At the DFT-PBEsol level, the (112̄0) surface plane of iron cobalt silicide FeCoSi₄ in R3̄m (3.8 Å thin film) (remark: doubtful: it includes the strain energy of another functional's geometry) shows a surface formation energy of 1.8 J/m2. At the DFT (r2SCAN) level, GeO₁₆Si₆Sn in C2 (remark: doubtful) shows a directional harmonic mean hole mass ⟨1/m_h*⟩⁻¹ of 3.362 mₑ. According to PET-OMat-S (machine-learned potential), Nb_Cr in titanium chromium nitride Ti₂CrN₃ in P3̄m1 (1 out of 4) has a substitution energy E_sub of -0.8 eV. At the DFT-PBE level, V_Cd⁰ in cadmium tin fluoride CdSnF₆ in R3̄ (relative to the pure elements, supercell of 32 atoms) shows a defect formation energy of 9.3 eV. At the PBEsol+D3(BJ) level, a 2D sheet of cadmium mercury chloride Cd₂HgCl₆ in C2/m (1L) shows an E_vac − E_VBM of 7.7 eV. At the DFT (r2SCAN) level, the (110) surface plane of intermetallic NiCuAl in I4mm (8.2 Å thin film) shows a N(E) within ~0.2 eV of E_F of 0.454 states/eV per atom. According to DFT-PBE, C₆Hf₃Si₂Ti in P31m has a computed largest E_g near the Fermi energy of 0.564 eV and a computed gap between the highest occupied and lowest unoccupied levels of 0.564 eV. At the DFT (r2SCAN) level, the (110) surface plane of intermetallic RuNiCu in I4mm (3.7 Å thin film) (remark: doubtful: it includes the strain energy of another functional's geometry) shows a surface formation energy of 2.3 J/m2. At the DFT (LDA) level, V_Na⁰ in rock-salt BrNa in Fm3̄m (32-atom supercell, Na-rich conditions) (remark: doubtful: it includes the strain energy of another functional's geometry) shows a defect formation energy of 4.8 eV. At the DFT-PBEsol level, the (100) surface plane of intermetallic GdCuAl₃ in I4mm (4.1 Å thin film) shows a N(E) within ~0.2 eV of E_F of 0.625 states/eV per atom, a DOS spin polarization near E_F of -29.24 % and a largest local spin magnetic moment μ_spin of 6.824 μB. According to DFT-PBE, the zirconium titanium silicide ZrTiSi₂ in Pmn2₁ has a bulk modulus B_0 of 143 GPa. At the DFT-PBE level, the (010) surface plane of cotunnite-type CaH₂ in Pnma (3.6 Å thin film) shows an E_vac − E_VBM of 5.5 eV. According to PBE+D3(BJ), a sheet of NbSSe in R3m (3 layers) has a N(E) within ~0.2 eV of E_F of 0.889 states/eV per atom. At the DFT (r2SCAN) level, the (110) surface plane of tetragonal C₂Sr in I4/mmm (5.8 Å thin film) shows an E_vac − E_VBM of 4.9 eV. At the DFT (r2SCAN) level, Rh_Pt⁰ in intermetallic RhPt in R3̄m (32-atom supercell, Rh-rich conditions) shows a defect formation energy of -0.1 eV. At the HSE06@PBE level, a sheet of Mo2S3Se in C2/m (1 layer) (remark: doubtful) shows an E_vac − E_VBM of 6.1 eV. According to PET-OMat-S (machine-learned potential), V_Sn⁰ in As₄Mg₂SiSn in C2 (in-plane strain: -3% biaxial, plane: (110), cell size: 32 atoms, μ_i = μ_i(pure element)) has a defect formation energy of 2.9 eV. According to r2SCANh, Sc2BiAlO6 in R3 has a computed bandgap energy of 3.6 eV. At the MACE-MPA-0 (machine-learned potential) level, GeSiW in Cmmm shows a bulk modulus B_0 of 229 GPa. According to DFT-PBE, V_Ge⁰ (site 1 of 2) in Ge₃Si₅Ti₈ in P2/m (relative to the pure elements, supercell of 32 atoms) (remark: doubtful: it includes the strain energy of another functional's geometry) has a defect formation energy of 1.7 eV. According to DFT (r2SCAN), CSi₂₂Sn in Amm2 has a V/N of 20 Å^3/atom. At the PW91 level, a sheet of 3R-MoSSe in R3m (1 layer) (remark: doubtful) shows an E_vac − E_VBM of 6.0 eV. At the PET-MAD-S 1.6 (machine-learned potential) level, Zn5S4Se in Imm2 shows a θ_D from elastic constants of 336.8 K. At the DFT (r2SCAN) level, As₂OSr₄ in I4/mmm shows a lattice constant a of 4.857 Å and a lattice parameter c of 16.36 Å. When it is measured, a = 4.831 Å.